Compound & Symmetry & Case & Method & Volume per atom [Å³ per atom] & observed \\
\hline
Zr$_{2}$O & P$\bar{3}$m1 & - & WC & 15.7 & - \\
Y2S2Se & C2 & - & DFT-HSE06 & 27.2 & - \\
CuCoS$_{2}$ & P6$_{3}$/mmc & - & MACE-MPA-0 (machine-learned potential) & 16.0 & - \\
Ge2Bi2S5 & P-3m1 & -1.2% biaxial strain in the (0001) plane & DFT (LDA) & 21.6 & - \\
BaHgZn2 & R3m & - & DFT-PBEsol & 25.6 & - \\
SrMoF6 & Fm-3m & - & MS-B86bl & 21.8 & - \\
AgSn$_{2}$Sb & R$\bar{3}$m & -1.5% (0001) biaxial strain & MACE-MPA-0 (machine-learned potential) & 26.7 & - \\
ferroelectric LiTaO3 & R3c & - & DFT-PBEsol & 10.5 & volume 10.56 Å³/atom (diffraction) \\